First-principles data

1. ordered Cd0.25Hg0.75S0.75Se0.25 in Amm2: r²SCAN (remark: without LO-TO splitting) top optical phonon 278 cm-1
2. Li2TaSbO6 in R3: MACE-MPA-0 (machine-learned potential) (remark: without LO-TO splitting) top optical phonon 805 cm-1
3. Fe3PdPt3Ni5 in Pmmm: EAM (force field) (remark: doubtful: it relaxed to a cell whose proportions differ from the given one's by over 8%; without LO-TO splitting) top optical phonon 297 cm-1
4. SrAuBi in P6_3/mmc, +0.5% biaxial strain in the (10-10) plane: PBE (remark: without LO-TO splitting) top optical phonon 118 cm-1
5. manganese aluminum in Pm-3m: PBE (remark: without LO-TO splitting) top optical phonon 334 cm-1
6. La5YO9 in R3: MACE-MPA-0 (machine-learned potential) (remark: without LO-TO splitting) top optical phonon 488 cm-1
7. B1 cesium bromide: WC (remark: without LO-TO splitting) top optical phonon 70 cm-1; vs expt.: CsBr (Pm-3m): highest zone-centre phonon = 76.39 cm⁻¹ (measured phonon dispersion)
8. scandium phosphide in Fm-3m, on the lattice of ScAs: PET-MAD-S 1.6 (machine-learned potential) (remark: without LO-TO splitting) top optical phonon 239 cm-1
9. ordered K0.5Li0.5TaO3 in Pmm2: PBE (remark: without LO-TO splitting) top optical phonon 833 cm-1
10. TaNbCN in P3m1: PET-MAD-S 1.6 (machine-learned potential) (remark: without LO-TO splitting) top optical phonon 705 cm-1
11. HfSSe, 2D sheet, +0.8% biaxial strain in its plane: PBEsol (remark: without LO-TO splitting) top optical phonon 303 cm-1
12. rock-salt lithium bromide in Fm-3m, +1.8% shear strain between [001] and [110]: PBEsol (remark: without LO-TO splitting) top optical phonon 180 cm-1; vs expt.: LiBr (Fm-3m): highest zone-centre phonon = 171 cm⁻¹ (film, 295 K, far-infrared transmission minimum)
13. HfWSi in P3m1: PBEsol (remark: without LO-TO splitting) top optical phonon 430 cm-1
14. SrPd2As2 in I4/mmm, at 2 GPa: PET-MAD-S 1.6 (machine-learned potential) (remark: without LO-TO splitting) top optical phonon 208 cm-1
15. ordered Cd0.75Zn0.25Se0.5Te0.5 in P3m1, -3% uniaxial strain along [0001]: SevenNet-0 (machine-learned potential) (remark: without LO-TO splitting) top optical phonon 199 cm-1
16. antiperovskite La3AlN in Pm-3m, at 1 GPa: PBE+D3 (remark: without LO-TO splitting) top optical phonon 326 cm-1
17. rhombohedral antimony triiodide: PBE+D3(BJ) (remark: without LO-TO splitting) top optical phonon 164 cm-1; vs expt.: highest zone-centre phonon = 177 cm⁻¹ (powder, Au mode, dispersed in Nujol, infrared absorption)
18. LaRu2Ge2 in I4/mmm, +2% biaxial strain in the (110) plane: MACE-MPA-0 (machine-learned potential) (remark: without LO-TO splitting) top optical phonon 251 cm-1
19. LiBeAs in P6_3/mmc, on the lattice of LiBeSb: PBE (remark: without LO-TO splitting) top optical phonon 407 cm-1
20. α-LiFeO2-type lithium indium oxide, +2% uniaxial strain along [001], other dimensions held: PBE (remark: without LO-TO splitting) top optical phonon 524 cm-1
21. K2TaSbO6 in Fm-3m: MACE-MPA-0 (machine-learned potential) (remark: without LO-TO splitting) top optical phonon 810 cm-1
22. ordered In0.5Ga0.5Te in P4/mmm: PBEsol (remark: without LO-TO splitting) top optical phonon 137 cm-1
23. NaCuSe in P4/nmm, +2.4% biaxial strain in the (110) plane: PET-MAD-S 1.6+D3(BJ) (machine-learned potential) (remark: without LO-TO splitting) top optical phonon 211 cm-1
24. ordered In0.5Al0.5P0.5Sb0.5 in P-4m2, -3% uniaxial strain along [100], other dimensions held: SevenNet-l3i5 (machine-learned potential) (remark: without LO-TO splitting) top optical phonon 364 cm-1
25. Cd2PI in P3m1, +3% uniaxial strain along [11-20], other dimensions held: LDA (remark: without LO-TO splitting) top optical phonon 304 cm-1
26. Ga3As2Bi in I-4m2: PET-OMAD-S+D3(BJ) (machine-learned potential) (remark: without LO-TO splitting) top optical phonon 250 cm-1
27. cuprite (cuprous oxide), +1.2% biaxial strain in the (110) plane: rigid-ion Morse (force field) (remark: without LO-TO splitting) top optical phonon 700 cm-1; vs expt.: unstrained Cu2O (cuprite, Pn-3m): highest zone-centre phonon = 605 cm⁻¹ (single crystal, infrared reflectance with Kramers-Kronig transformation)
28. ordered Zr0.25Ti0.75Si in Pmm2: SevenNet-l3i5 (machine-learned potential) (remark: doubtful: it relaxed to a cell whose proportions differ from the given one's by over 8%; without LO-TO splitting) top optical phonon 371 cm-1
29. half-Heusler zirconium nickel tin in F-43m: MS2 (remark: without LO-TO splitting) top optical phonon 236 cm-1
30. LiLaW2S8 in I-4: PET-MAD-S 1.6 (machine-learned potential) (remark: without LO-TO splitting) top optical phonon 471 cm-1
31. Sc2GaN3 in I4/mmm: r²SCAN (remark: without LO-TO splitting) top optical phonon 674 cm-1
32. zirconium oxysulfide in P2_13: PBEsol (remark: without LO-TO splitting) top optical phonon 578 cm-1